DFT results

| compound | symmetry | system | method | remark | result | observed |
|---|---|---|---|---|---|---|
| LiGaMo2O8 | No. 2 | biaxially strained by -1.2% in the (010) plane | GGA-PBEsol | doubtful: two programs disagree under PBEsol | calculated band gap 3.3 eV | - |
| HfW2TiSi8 | No. 38 | - | MACE-MPA-0 (machine-learned potential) | doubtful: it relaxed to a cell whose proportions differ from the given one's by over 8% | volume 14 Å³/atom | - |
| MgSiP2 (magnesium silicon phosphide) | No. 33 | - | HSE06@PBE | - | calculated smallest direct gap 2.620 eV | MgSiP2 (chalcopyrite, I-42d): band gap 2.34 eV (UV-vis-NIR transmittance) |
| Fe5Pt3Ni2 | No. 123 | +1.5% uniaxial deformation along [100] | GGA-PBEsol | - | density of states within about 0.2 eV of the Fermi level 0.736 states/eV per atom; spin polarisation near the Fermi level -49.62 %; largest spin moment on one atom 2.788 μB; energy relative to the unstrained cell 2.378 meV/atom; uniaxial stress, positive in tension 4.179 GPa | - |
| quartz (silica) | No. 152 | - | non-SCC DFTB (tight binding) | - | lowest optical phonon at the zone centre (negative if imaginary) 110.8 cm⁻¹ | - |
| Bi2TeSe | No. 156 | biaxially strained by +1.5% in the (0001) plane | PBE+D3(BJ) | - | strain normal to the (0001) plane -1.703 % | - |
| MgHgZn2Te4 | No. 115 | -0.75% uniaxial deformation along [100] | GGA-PBEsol | - | electron effective mass 0.06 m_e | - |
| Zr4S5Se3 | No. 8 | - | MACE-MPA-0 (machine-learned potential) | - | lowest optical phonon at the zone centre (negative if imaginary) 31.79 cm⁻¹ | - |
| SnV3Ge4 | No. 215 | - | r²SCAN | - | formation energy 0.7 eV/atom | - |
| Sn4S5Te2Se | - | isolated sheet, -0.5% equibiaxial in-plane strain | GGA-PBE | doubtful | work function 5.0 eV | - |
| Sc2InAlO6 | R3 | -2% biaxial strain in the (0001) plane | r²SCAN | - | lattice constant a 5.154 Å; lattice constant c 14.11 Å; density 5.030 g/cm³; mean distance to the nearest neighbour 1.963 Å; shortest distance from Sc to its first shell of neighbours 2.022 Å; longest distance from Sc to its first shell of neighbours 2.200 Å | - |
| BaSrZr2O6 | No. 160 | - | GGA-PBE | - | electron effective mass 0.50 m_e | - |
| Hg2AsCl | P3m1 | - | MACE-MPA-0 (machine-learned potential) | - | formation energy -0.2 eV/atom | - |
| PbTiO3 (lead titanate) | No. 221 | using the PbHfO3 cell parameters | GW (G0W0@PBEsol) | - | calculated smallest direct gap 2.812 eV | - |
| GaAlB2N4 | P1 | P1 order with 58% unlike pairs | GGA-PBEsol | - | formation energy -0.9 eV/atom | - |
| HfSn2GeO8 | No. 6 | - | GGA-PBEsol | - | volume 13 Å³/atom | - |